Computed values

At the r²SCAN level, monoclinic GaAlSb₂ (space group C2/m) (-1% biaxial strain in the (001) plane) shows a cell volume per atom of 23.0 Å³ per atom. According to PET-MAD-S 1.6+D3(BJ) (machine-learned potential), trigonal Cs₄BiTaBr₁₂ (space group P3̄m1) has a cell volume per atom of 36.2 Å³ per atom. According to GGA-PBE, orthorhombic SnFeGe (space group Ima2) (spins ferromagnetic) has a cell volume per atom of 16.8 Å³ per atom. According to GGA-PBEsol, C11b moly disilicide has a cell volume per atom of 13.3 Å³ per atom. Experimentally, it has a volume of 13.42 Å³/atom (diffraction).